We ran r2SCAN on Zr6Ni16Si7 G-phase and found that its volume is 12.7 Å³ per atom. We ran r²SCAN+rVV10 on Cs3AlSb2 in Ibam and found that its volume is 43.7 Å³ per atom. We ran r2SCAN on monoclinic Y3Rh7Ge4 in C2/m, No. 12 and found that its volume is 16.8 Å³ per atom. We ran r²SCAN+rVV10 on orthorhombic C4H6N8O4 in Fdd2, No. 43 and found that its volume is 9.0 Å³ per atom. In the lab, C4H6N8O4 (Fdd2) shows a volume of 9.44 Å³/atom (295 K, diffraction). We ran r2SCAN on orthorhombic CeTh2N4 in Pbam, No. 55 and found that its volume is 16.5 Å³ per atom. We ran r2SCAN on cubic MgPdBi in F-43m, No. 216 and found that its volume is 22.5 Å³ per atom. We ran r2SCAN on monoclinic Li3Cr2TiSe6 in C2/m, No. 12 and found that its volume is 18.9 Å³ per atom. We ran r2SCAN on Ac2IF5 in Immm and found that its volume is 21.1 Å³ per atom. We ran r²SCAN+rVV10 on monoclinic Pb4SBr6 in Cm, No. 8 and found that its volume is 30.5 Å³ per atom. When monoclinic Ba4NTe in C2/c, No. 15 is calculated with r²SCAN+rVV10, the volume is 45.7 Å³ per atom. We ran r²SCAN+rVV10 on orthorhombic SnTe3 in Cmcm, No. 63 and found that its volume is 31.9 Å³ per atom. We ran r2SCAN on hexagonal SrCaCu4Ge2 in P-6m2, No. 187 and found that its volume is 19.4 Å³ per atom. When monoclinic Tl4SbBr7 in C2/m, No. 12 is calculated with r²SCAN+rVV10, the volume is 35.2 Å³ per atom. When orthorhombic Tl2MgTe2 in Ibam, No. 72 is calculated with r²SCAN+rVV10, the volume is 34.4 Å³ per atom. We ran r2SCAN on Ag5Ga4 in I4/mmm and found that its volume is 17.4 Å³ per atom. When orthorhombic Rh3PuO6 in Cmmm, No. 65 is calculated with r2SCAN, the volume is 11.8 Å³ per atom. When monoclinic YFeF5 in C2/c, No. 15 is calculated with r²SCAN+U, the volume is 15.0 Å³ per atom. We ran r²SCAN+rVV10 on monoclinic SrCe3S6 in P21/m, No. 11 and found that its volume is 25.8 Å³ per atom. When monoclinic Ca2MgBi2 in P21/c, No. 14 is calculated with r²SCAN+rVV10, the volume is 31.2 Å³ per atom. When ZrTiO4 in P21/c is calculated with r2SCAN, the volume is 11.6 Å³ per atom. We ran r2SCAN on Sc2Rh2In3 in C2/m and found that its volume is 19.8 Å³ per atom. We ran r²SCAN+rVV10 on monoclinic TlSrNbS4 in P21/m, No. 11 and found that its volume is 27.9 Å³ per atom. When AcCuZnP2 in P3m1 is calculated with r2SCAN, the volume is 20.6 Å³ per atom. We ran r2SCAN on cubic MgAu2In in Fm-3m, No. 225 and found that its volume is 18.6 Å³ per atom. When Rb2PbMgCl6 in Fm-3m is calculated with r²SCAN+rVV10, the volume is 29.5 Å³ per atom. We ran r2SCAN on monoclinic Sc2Ru3Ga2 in C2/m, No. 12 and found that its volume is 15.6 Å³ per atom. We ran r2SCAN on rhombohedral Fe3Ni in R-3m, No. 166 and found that its volume is 11.5 Å³ per atom. When tetragonal Sr2Ga3Al4Si in P-4m2, No. 115 is calculated with r2SCAN, the volume is 21.1 Å³ per atom. When orthorhombic RaNiO2 in Cmcm, No. 63 is calculated with r²SCAN+U, the volume is 16.7 Å³ per atom. When Zr12InAl3 in P4/mmm is calculated with r2SCAN, the volume is 21.3 Å³ per atom. We ran r²SCAN+rVV10 on Na4TiSe4 in C2/c and found that its volume is 24.8 Å³ per atom. When Na4TiSe4 (C2/c) is measured, the volume is 25.60 Å³/atom (diffraction). When orthorhombic FrScO2 in Pna21, No. 33 is calculated with r2SCAN, the volume is 21.9 Å³ per atom.